Calculated properties

| Compound | Symmetry | Case | Theory | Result | measured |
|---|---|---|---|---|---|
| Ag1 Co1 F6 K2 | P1̄ | - | r²SCAN+U | density ρ 3.95 g/cm³; energy relative to competing phases 0 meV/atom | - |
| Cs2Rb2BiH | Cmc21 | - | r²SCAN+rVV10 | density ρ 4.19 g/cm³; energy relative to competing phases 22 meV/atom; atomisation energy per atom 1.78 eV/atom | - |
| C1 N3 Sc1 Ta2 Ti1 | P3m1 | - | r2SCAN meta-GGA | density ρ 10.04 g/cm³; energy relative to competing phases 24 meV/atom; atomisation energy per atom 7.39 eV/atom; total DOS at the Fermi energy 0.06 per eV per atom | - |
| B4 Dy1 Ni4 | F4̄3m | non-spin-polarized | DFT (PBE) | formation energy per atom -0.4 eV/atom | - |
| PbAs2O6 | P-31m | - | r2SCAN meta-GGA | mean atomic volume 13 A^3/atom | - |
| alpha-MnSO₄ | - | start: r²SCAN | DFT (r²SCAN) | starting DFT (r2SCAN) gap for G0W0 3.75 eV | - |
| Cs1 I5 Rb4 | Pmma | - | r2SCAN meta-GGA | formation energy per atom -1.7 eV/atom | - |
| Ba3 Cu2 F4 S2 | I4/mmm | - | HSE06 hybrid DFT | calculated direct gap E_g^dir 2.85 eV | - |
| Fe1 Rb1 Se2 | C2/c | - | r2SCAN meta-GGA | density ρ 4.11 g/cm³; energy relative to competing phases -61 meV/atom; atomisation energy per atom 3.57 eV/atom | - |
| Au3 Li1 Mn5 | C2 | - | r2SCAN meta-GGA | magnetization M 0.0 μB/atom | - |
| Ba1 Ni2 O2 | I4₁/amd | - | r2SCAN meta-GGA | calculated E_g 0.0 eV | - |
| Mn1 Sb2 | I2₁2₁2₁ | - | a test of r²SCAN+rVV10's magnetic order (no splitting calculated) | average altermagnetic spin splitting (HSE06) 0.000 eV | - |
| MgZn2-type KAu₂ | - | - | DFT (PBE) | calculated E_g 0.0 eV | - |
| AgAuBr3Cl | Cc | - | HSE06 hybrid DFT | calculated E_g 1.4 eV | - |
| Sc2Ti6Ni9Si2 | P-6m2 | - | the learned potential PET-OMATPES, at its own relaxed structure and not DFT's | relaxed volume (MLIP only) 13.23 A^3/atom; MLIP formation energy of the MLIP-relaxed structure -0.518 eV/atom; ML-predicted energy above hull at the ML-relaxed geometry 56 meV/atom | - |
| Ba1 Ga2 Te4 | I422 | - | DD-r²SCANH with spin-orbit coupling | calculated E_g 1.1 eV | - |
| CrSiO3(OH) | Pm | - | r2SCAN meta-GGA | largest atom-resolved magnetic moment 2.32 Bohr magnetons; magnetisation μ_0M 0.00 T; min(E_non-FM) − E_FM -123 meV per magnetic atom | - |
| Ge2 Ni2 Sc1 | I4/mmm | - | r2SCAN meta-GGA | bulk modulus B 135 GPa | - |
| As1 Sb2 Zr6 | P6̄2m | - | r2SCAN meta-GGA | mean atomic volume 22 A^3/atom | - |
| OsB2 | P63/mmc | - | r2SCAN meta-GGA | calculated E_g 0.0 eV | OsB2 (orthorhombic, Pmmn): band gap = 0 eV (metallic, no gap) |
| Th2SbP2 | P4/nmm | - | rev-vdW-DF2 | formation energy per atom -1.3 eV/atom | - |
| RhAs3 | Im-3 | - | DFT (PBE) | mean atomic volume 20 A^3/atom | volume = 18.86 Å³/atom (diffraction) |
| Ag1 Rb2 Se4 V1 | Fddd | - | DFT (PBE) | density ρ 4.09 g/cm³; energy relative to competing phases -74 meV/atom; atomisation energy per atom 3.37 eV/atom | - |
| Ba4CuO5 | Cmcm | - | r2SCAN meta-GGA | calculated direct gap E_g^dir 1.03 eV | - |